{"compound": "Ga₃In₂P₃S₃", "space_group": "Pmm2, orthorhombic", "method": "HSE06 hybrid DFT", "theoretical electronic band gap [eV]": 2.2}
{"compound": "Rh₃B", "space_group": "Cmcm, orthorhombic", "method": "r2SCAN meta-GGA", "magnetic moment per atom [μB per atom]": 0.3}
{"compound": "Hg2GeSiP4", "space_group": "I-4", "system": "(110) surface", "method": "the study of adsorption in HSE06 (starting from r2SCAN's structures)", "HSE06 adsorption energy of CO [eV]": -0.06}
{"compound": "Sc4P3Te", "space_group": "R-3m", "method": "r2SCAN meta-GGA", "V/N [Å3/atom]": 20}
{"compound": "AlGePo", "space_group": "R-3m, rhombohedral", "method": "r2SCAN+rVV10", "incompressibility [GPa]": 31}
{"compound": "BeSiAsP", "space_group": "Cc", "system": "Be on Si's site", "method": "the study of a defect (r2SCAN, against HSE06's band edges)", "defect formation enthalpy at mid-gap EF under the growth conditions most favourable to the defect [eV]": 0.72}
{"compound": "In₄Au₂Yb", "space_group": "P2₁/m, monoclinic", "method": "r2SCAN+rVV10", "magnetic moment per atom [μB per atom]": 0.0}
{"compound": "Al₇Cd₁₆Ag₈SbS₃₂", "space_group": "I-42m, tetragonal", "method": "r2SCAN, without spin-orbit coupling, averaged at 300 K, over all directions", "⟨mh*⟩ [mₑ]": 4.06}
{"compound": "olivine-type MnCaGeO₄", "system": "neutral oxygen vacancy, O-rich", "method": "r2SCAN+U", "E_f [eV]": 4.0}
{"compound": "(101)-oriented Co₃Zr₂Ge₄ surface", "space_group": "Cmce, orthorhombic", "method": "r2SCAN meta-GGA", "surface formation energy [J/m²]": 1.4}
{"compound": "LaSbS₃", "space_group": "P2₁/c, monoclinic", "method": "r2SCAN+D4", "incompressibility [GPa]": 14}
{"compound": "Ta₇BiO₁₉", "space_group": "P-6c2, hexagonal", "method": "HSE06 hybrid DFT", "formation energy from the elements [eV per atom]": -2.8}
{"compound": "(112)-oriented Be₄Nb surface", "space_group": "I4/mmm, tetragonal", "method": "r2SCAN meta-GGA", "work function [eV]": 4.9}
{"compound": "6H-Ta₂SrBa₃O₉", "method": "r2SCAN meta-GGA", "magnetic moment per atom [μB per atom]": 0.0}
{"compound": "GaCoNd", "space_group": "Pnma, orthorhombic", "method": "r2SCAN meta-GGA", "volumetric mass density [g cm⁻³]": 7.77, "E_compound − E_competing phases [meV atom⁻¹]": 75, "DOS at the Fermi level [per eV per atom]": 0.53}
{"compound": "NaCl-type tin telluride", "method": "HSE06 hybrid DFT", "theoretical Eg (direct) [eV]": 0.24, "theoretical Eg^SOC [eV]": 0.00, "experimental value": "band gap = 0.2 eV"}
{"compound": "V₂MnO₅", "space_group": "Cmcm, orthorhombic", "method": "r2SCANh", "V/N [Å3/atom]": 13}
{"compound": "AuBi₅Ag₁₈Se₁₈", "space_group": "P1, triclinic", "method": "r2SCAN+rVV10", "volumetric mass density [g cm⁻³]": 7.88, "E_compound − E_competing phases [meV atom⁻¹]": 64, "cohesive energy (E_coh) [eV per atom]": 3.07}
{"compound": "yttrium scandate", "space_group": "Ibca, orthorhombic", "method": "HSE06 hybrid DFT", "theoretical Eg (direct) [eV]": 5.64, "theoretical Eg^SOC [eV]": 5.61, "experimental value": "YScO3 (amorphous): band gap = 6.0 eV (film)"}
{"compound": "Hg8Zn7NiO16", "space_group": "R-3m", "method": "r2SCANh", "V/N [Å3/atom]": 13}
{"compound": "Ga₄Ba₅Se₁₀", "space_group": "C2, monoclinic", "method": "r2SCAN meta-GGA", "magnetic moment per atom [μB per atom]": 0.0}
{"compound": "PdNi₇Si₈", "space_group": "P-1, triclinic", "system": "carbon at an interstitial site", "method": "DFT (PBEsol)", "C binding energy (one added atom) [eV]": -2.78, "partial atomic volume of a single added C atom [Å^3]": 8.3, "change in total magnetic moment of the cell on adding one C atom [Bohr magnetons]": 0.00}
{"compound": "LiNbO3-type zinc metastannate", "space_group": "R3c, rhombohedral", "method": "r2SCAN for the defects, against the other code's G0W0 band edges", "p-type pinning energy E_pin(p) − E_VBM(G₀W₀) [eV]": 2.23, "depth of the n-type pinning level below the G₀W₀ quasiparticle CBM [eV]": -0.80}
{"compound": "(110)-oriented B2 nickel monoaluminide surface", "space_group": "Pm-3m, cubic", "method": "the study of adsorption in the RPA (on RPBE's orbitals and structures)", "ΔE_RPA(top − best non-top site) for CO [eV]": -0.24, "RPA site energy difference for adsorbed H (atop minus most favorable other site) [eV]": 0.20}